With r²SCAN, we obtain for SnSc2Se2Te2 (space group Imm2) a density ρ of 5.198 g cm⁻³, an avg. NN distance r_NN of 2.752 Å, a unit-cell parameter a of 5.788 Å, a b lattice parameter of 5.926 Å, a c-axis lattice parameter of 11.58 Å and a mean distance between the Sc site and its first-shell neighbors of 2.849 Å.
Calculations on Pb2FeBiO6 (space group Fm-3m) with LDA yield a near-Fermi-level density of states (DOS, window half-width ≈ 0.2 eV) of 0.341 states/eV per atom, an electron spin polarization in an energy window around E_F of -34.71 % and a largest atomic spin magnetic moment of 3.215 Bohr magnetons.
Calculations on La2AuZnSi2 (space group P-6m2) with vdW-DF-cx (remark: doubtful: it includes the strain energy of another functional's geometry) yield a formation energy from the elements of -0.7 eV/atom.
With HSE, we obtain for Ce3Pt4Ge2Si2 (space group Immm) (at 3 GPa) (remark: doubtful: the cells may be in different spin or electronic states, so their differences needn't come from the stated change) a magnetic moment per atom of 0.3 μ_B/atom.
With GGA-PBEsol, we obtain for ordered W0.5Mo0.5O3 (space group P4/nmm) a V/N of 14 A^3/atom.
With HSE, we obtain for Ru4Ni5 (space group I4/mmm) (on the lattice of Ru4Ir5) a near-Fermi-level density of states (DOS, window half-width ≈ 0.2 eV) of 0.453 states/eV per atom, an electron spin polarization in an energy window around E_F of -49.93 % and a largest atomic spin magnetic moment of 2.127 Bohr magnetons.
Calculations on CsVAs2O7 (space group C2) (+1.5% biaxial strain in the (010) plane) with PET-OMat-S (machine-learned potential) yield a strain energy E_s of 1.430 meV atom⁻¹ and a ⟨σ_∥⟩ (tension positive) of 0.749 GPa.
Calculations on ordered MgTe0.2Se0.8 (space group Immm) with r²SCAN yield a density ρ of 4.347 g cm⁻³, an avg. NN distance r_NN of 2.724 Å, a unit-cell parameter a of 3.929 Å, a b lattice parameter of 5.579 Å, a c-axis lattice parameter of 19.69 Å and a ⟨d_NN⟩ (Te site, 6-fold coordination) of 2.877 Å.
With GGA-PBEsol, we obtain for ordered Zr0.5Ti0.5FeIrGa (space group P-4m2) a V/N of 14 A^3/atom.
Calculations on VPtAl (space group P6_3/mmc) with vdW-DF-cx yield a magnetic moment per atom of 0.0 μ_B/atom.
With r²SCAN, we obtain for SrAgSb (space group P-6m2) a density ρ of 6.094 g cm⁻³, an avg. NN distance r_NN of 3.000 Å, a unit-cell parameter a of 4.762 Å, a c-axis lattice parameter of 13.20 Å and a ⟨d_NN⟩ (Sr site, 12-fold coordination) of 3.522 Å.
With EAM (force field), we obtain for Co3AgCu2Au2 (space group R3m) a C11 of 219.9 GPa, a C12 of 113.4 GPa, a C13 of 84.99 GPa, a C33 of 223.2 GPa and a C44 of 23.22 GPa.
With HSE12s, we obtain for Ir2Ni (space group P-3m1) a computed VBM–CBM gap of 0.0 eV.
Calculations on BaAl2Hf2O8 (space group P-3) (on the lattice of BaAl2Ti2O8) with HSE yield a computed minimum direct energy gap of 6.083 eV and a directionally averaged hole effective mass (harmonic mean) of 3.833 m₀.
Calculations on MgMnCoPt (space group P-43m) with HSE12 yield a magnetic moment per atom of 1.4 μ_B/atom.
With r²SCAN, we obtain for Cs2LiRhF6 (space group P-3m1) (-2% uniaxial strain along [11-20]) a V/N of 17 A^3/atom.
With AM05, we obtain for W3GaC2 (space group P6_3/mmc) (at 12 GPa) a near-Fermi-level density of states (DOS, window half-width ≈ 0.4 eV) of 0.579 states/eV per atom.
Calculations on SnTe (space group I4/mmm) with GGA-PBEsol yield a formation energy from the elements of -0.2 eV/atom. Measurements on SnTe (Fm-3m) find a formation enthalpy of -60.67 kJ/mol, or -0.3144 eV/atom (298 K, mass spectrometry of the vapour).
With vdW-DF-C09, we obtain for Ta2Nb3Au (space group Cmmm) a near-Fermi-level density of states (DOS, window half-width ≈ 0.2 eV) of 0.950 states/eV per atom.
Calculations on RaPtCl6 (space group R-3m) with GGA-PBEsol yield a median optical transition energy of 5.670 eV.
With MACE-MPA-0 (machine-learned potential), we obtain for Ta7Ni (space group Im-3m) (+1.5% biaxial strain in the (110) plane) a strain energy E_s of 5.677 meV atom⁻¹ and a ⟨σ_∥⟩ (tension positive) of 3.406 GPa.
Calculations on ordered VMoSe0.5Te3.5 (space group P3m1) with rev-vdW-DF2 yield a V/N of 25 A^3/atom.
With LDA+U, we obtain for Mg7MnO8 (space group P4/mmm) (+1% uniaxial strain along [110]) a largest atomic spin magnetic moment of 4.134 Bohr magnetons.
With GGA-PBEsol, we obtain for Au2SnBi (space group P-3m1) a computed VBM–CBM gap of 0.0 eV.
With r²SCAN, we obtain for SrCaTiO4 (space group Cmcm) (on the lattice of SrCaGeO4) an incompressibility of 185 GPa.
With r²SCAN, we obtain for LiMgPtSb (space group F-43m) a unit-cell parameter a of 6.480 Å, a density ρ of 8.497 g cm⁻³ and an avg. NN distance r_NN of 2.806 Å. When it is measured, a = 6.308 Å (filled zincblende type).
Calculations on TiPt9Cu2 (space group P4/mmm) with BEEF-vdW yield a near-Fermi-level density of states (DOS, window half-width ≈ 0.4 eV) of 0.890 states/eV per atom.
With HSE, we obtain for TiW2NiSi4 (space group Pm) (-1.2% uniaxial strain along [010]) a computed VBM–CBM gap of 0.0 eV.
Calculations on Nb2PtCo3 (space group R-3m) with rSCAN yield a near-Fermi-level density of states (DOS, window half-width ≈ 0.2 eV) of 1.397 states/eV per atom.
Calculations on Ti2MoPd (space group P4/mmm) with EAM (force field) yield a lowest q = 0 optical phonon frequency ν_opt (minus sign if imaginary) of 136.2 cm⁻¹.
With r²SCAN+D3(BJ)-ATM, we obtain for cubic perovskite caesium magnesium fluoride (started as P4/mbm) a formation energy from the elements of -3.5 eV/atom.
With r²SCAN, we obtain for N-Nb2O5 (space group C2/m) (+1% biaxial strain in the (001) plane) a CBM effective mass of 0.73 m₀. Measurements on unstrained Nb2O5 (phase not stated) find an electron mass of 3 m_e (density-of-states).